First-principles data

| compound | symmetry | measured | theory | heat of formation [eV atom⁻¹] |
|---|---|---|---|---|
| Cr3Mg2S8Sc | R-3m | - | r²SCAN | -1.43 |
| GaO6TeY | P-31c | - | r²SCAN | -2.25 |
| AuKS | Cmcm | - | rev-vdW-DF2 | -0.79 |
| BaO6Ta4 | P4/mmm | - | r2SCANh | -2.68 |
| B2Ni3Pt2 | C2/m | - | r²SCAN | -0.24 |
| InPa | P4/mmm | - | DFT-LDA | -0.07 |
| brownmillerite-type In2O5Sr2 | - | - | GGA-PBEsol | -2.17 |
| Ag4BaSr2 | Immm | - | r²SCAN | -0.28 |
| BeCu2SiTe4 | I-4 | - | r2SCAN+rVV10 | -0.19 |
| La3S6Sn | Cmc21 | - | r2SCAN+rVV10 | -1.98 |
| spinel zinc indate | Fd-3m | - | r2SCAN0 | -1.79 |
| NdPr2Si2 | P4/mbm | - | rev-vdW-DF2 | -0.65 |
| Ta2W | I4/mmm | - | r2SCAN+rVV10 | -0.08 |
| Cs12I5S3 | P-62m | - | r2SCAN+rVV10 | -1.41 |
| In3Pu | Pm-3m | - | r²SCAN | -0.43 |
| WC-type SeZr | - | - | r²SCAN | -1.55 |
| GaNbO4 | C2/m | - | r²SCAN | -2.57 |
| F4SrZn | I41/a | - | r²SCAN | -3.40 |
| Mg2HgS3 | Fdd2 | - | r2SCAN+rVV10 | -1.16 |
| matlockite-type samarium oxide chloride | - | formation enthalpy = -3.437 eV/atom (powder, average of published experimental values) | r²SCAN | -3.43 |
| B3Mo7 | P63mc | - | r²SCAN | -0.24 |
| Ag2In2S5Zn | C2221 | - | r²SCAN | -0.65 |
| Li5NbO5 | C2/m | - | r²SCAN | -2.43 |
| rhombohedral perovskite lanthanum gallium oxide | - | - | r2SCANh | -3.00 |
| CdInPSe | R3m | - | r2SCAN+rVV10 | -0.52 |
| Na2O6TeZr | P21/c | - | r²SCAN | -2.27 |
| BaPd2Sb2 | P4/nmm | - | r²SCAN | -0.86 |
| Y3Cu2In3 | P-62m | - | r²SCAN | -0.48 |
| Mg3WO6 | R-3 | - | HSE | -2.57 |
| Os3Te8 | R-3 | - | r2SCAN+rVV10 | -0.04 |
| RbAs | P212121 | - | r2SCAN+rVV10 | -0.58 |
| CFLaN2 | Cmcm | - | r²SCAN | -1.90 |